{"compound": "C5H8N4O2", "space_group": "Pca21", "method": "r²SCAN+rVV10", "nearest neighbours (H–N) [Å]": 1.05, "nearest neighbours (C–H) [Å]": 1.09, "nearest neighbours (C–O) [Å]": 1.21, "nearest neighbours (N–N) [Å]": 1.29, "nearest neighbours (C–N) [Å]": 1.33}
{"compound": "NaAgCuF6", "space_group": "P42nm", "method": "r²SCAN shifted to the HSE06 gap", "calculated onset above band gap [eV]": 0.11, "onset of direct absorption at 10 per μm [eV]": 2.79, "direct absorption at 589 nm [per μm]": 0.00, "efficiency of an ideal solar cell 0.5 μm thick by direct absorption [%]": 15.9}
{"compound": "diuranium pentoxide", "space_group": "C2/c", "method": "r²SCAN+U shifted to the HSE06 gap", "refractive index at long wavelengths": 2.06, "electronic permittivity": 4.23, "refractive index at 589 nm": 2.11, "birefringence at long wavelengths": 0.122, "birefringence at 589 nm": 0.126, "Abbe number": 29}
{"compound": "Sr2Ni2ZrS5", "space_group": "C2/m", "method": "r²SCAN", "formation energy [eV per atom]": -1.60}
{"compound": "Sr2RuCuN", "space_group": "P4/mmm", "method": "r²SCAN", "permittivity at 633 nm (ε1)": -2.8, "permittivity at 633 nm (ε2)": 11}
{"compound": "MnIn2VCl6", "space_group": "P-1", "method": "r²SCAN+U", "mean Bader basin volume (Mn) [Å³]": 11.1, "mean Bader basin volume (In) [Å³]": 29.5, "mean Bader basin volume (V) [Å³]": 11.5, "mean Bader basin volume (Cl) [Å³]": 27.8}
{"compound": "CaLa3Zn2", "space_group": "P4/mmm", "method": "r²SCAN", "plasma frequency [eV]": 2.36, "rms Fermi velocity [×10⁵ m/s]": 3.22, "resistivity times mean free path [×10⁻¹⁶ Ω m²]": 33.5, "lowest plasma frequency [eV]": 0.92, "highest plasma frequency [eV]": 2.82, "resistivity times mean free path along best axis [×10⁻¹⁶ Ω m²]": 24.4}
{"compound": "CsMgPdF5", "space_group": "Imma", "method": "r²SCAN", "electrons per atom (filled shells, Cs 5p)": 6.0, "band centre from the valence band top (filled shells, Cs 5p) [eV]": -7.19, "electrons per atom (filled shells, Pd 4d)": 8.4, "band centre from the valence band top (filled shells, Pd 4d) [eV]": -2.13, "electrons per atom (filled shells, F 2p)": 5.7, "band centre from the valence band top (filled shells, F 2p) [eV]": -4.60}
{"compound": "SrAu5Sn2", "space_group": "Immm", "method": "r²SCAN", "states at the Fermi level per eV per atom of its element (Sr 4d)": 0.29, "states at the Fermi level per eV per atom of its element (Au 5d)": 0.083, "states at the Fermi level per eV per atom of its element (Sn 5s)": 0.072, "states at the Fermi level per eV per atom of its element (Sn 5p)": 0.55}
{"compound": "Y3MgIn4Te8", "space_group": "R-3m", "method": "r²SCAN+rVV10", "states at the Fermi level per eV per atom of its element (Y 4d)": 0.18, "states at the Fermi level per eV per atom of its element (In 5s)": 0.29, "states at the Fermi level per eV per atom of its element (In 5p)": 0.017, "states at the Fermi level per eV per atom of its element (Te 5s)": 0.009, "states at the Fermi level per eV per atom of its element (Te 5p)": 0.18}
{"compound": "rhodium trifluoride", "space_group": "R-3c", "method": "r²SCAN", "elastic constant (C11) [GPa]": 109, "elastic constant (C12) [GPa]": 26.7, "elastic constant (C13) [GPa]": 58.0, "elastic constant (C33) [GPa]": 121, "elastic constant (C44) [GPa]": 66.9, "elastic constant (C14) [GPa]": -30.3}
{"compound": "Zr4Ta2In3N3", "space_group": "C2/c", "method": "r²SCAN", "states at the Fermi level per eV per atom of its element (Zr 4d)": 0.56, "states at the Fermi level per eV per atom of its element (Ta 5d)": 0.69, "states at the Fermi level per eV per atom of its element (In 5s)": 0.021, "states at the Fermi level per eV per atom of its element (In 5p)": 0.14, "states at the Fermi level per eV per atom of its element (N 2p)": 0.089}
{"compound": "C16H14F2O3S", "space_group": "P1", "method": "r²SCAN+rVV10", "electrons per atom (filled shells, S 3p)": 2.7, "band centre from the valence band top (filled shells, S 3p) [eV]": -4.96, "electrons per atom (filled shells, F 2p)": 5.2, "band centre from the valence band top (filled shells, F 2p) [eV]": -6.13}
{"compound": "MgFeF4", "space_group": "P-1", "method": "r²SCAN+U shifted to the HSE06 gap", "onset of direct absorption at 1 per μm [eV]": 6.02, "calculated onset above band gap [eV]": 2.13, "onset of direct absorption at 10 per μm [eV]": 8.01, "direct absorption at 589 nm [per μm]": 0.00, "efficiency of an ideal solar cell 0.5 μm thick by direct absorption [%]": 0.0}
{"compound": "CsCuPSe3", "space_group": "P21/c", "method": "HSE06", "calculated band gap [eV]": 2.32, "expt.": "band gap 2.44 eV (powder, 295 K, diffuse reflectance)"}
{"compound": "CrCoIr6", "space_group": "P4/mmm", "method": "r²SCAN", "volume [Å³ per atom]": 13.7}
{"compound": "Pd6AuSn", "space_group": "P4/mmm", "method": "r²SCAN", "bulk modulus [GPa]": 171}
{"compound": "CsRb2CrF6", "space_group": "P-1", "method": "r²SCAN+U", "field gradient Vzz (Cs) [×10²¹ V/m²]": -7.06, "field gradient's asymmetry (Cs)": 0.94, "quadrupole coupling size (Cs) [MHz]": 0.585, "highest NQR line (Cs) [MHz]": 0.114, "field gradient Vzz (Rb) [×10²¹ V/m²]": -2.60, "field gradient's asymmetry (Rb)": 0.93}
{"compound": "CaYbZn4", "space_group": "Imm2", "method": "r²SCAN", "reflectance (450 nm) [%]": 63, "reflectance (550 nm) [%]": 69, "reflectance (633 nm) [%]": 66, "reflectance (650 nm) [%]": 66}
{"compound": "Pd12P5", "space_group": "I4/m", "method": "r²SCAN", "mean Bader charge (Pd) [e]": 0.00, "mean Bader charge (P) [e]": 0.01}
{"compound": "Mo2Pd3Pt4", "space_group": "C2/m", "method": "r²SCAN", "elastic constant (C46) [GPa]": -2.0}
{"compound": "CsLi2Br3", "space_group": "Immm", "method": "r²SCAN+rVV10", "formation energy [eV per atom]": -1.84}
{"compound": "YMg11Ni", "space_group": "C2/m", "method": "r²SCAN", "resistivity times mean free path along worst axis [×10⁻¹⁶ Ω m²]": 16.2}
{"compound": "Y6As3P2S", "space_group": "C2/m", "method": "r²SCAN", "states at the Fermi level per eV per atom of its element (Y 4d)": 0.25, "states at the Fermi level per eV per atom of its element (As 4s)": 0.001, "states at the Fermi level per eV per atom of its element (As 4p)": 0.056, "states at the Fermi level per eV per atom of its element (P 3p)": 0.051, "states at the Fermi level per eV per atom of its element (S 3p)": 0.035}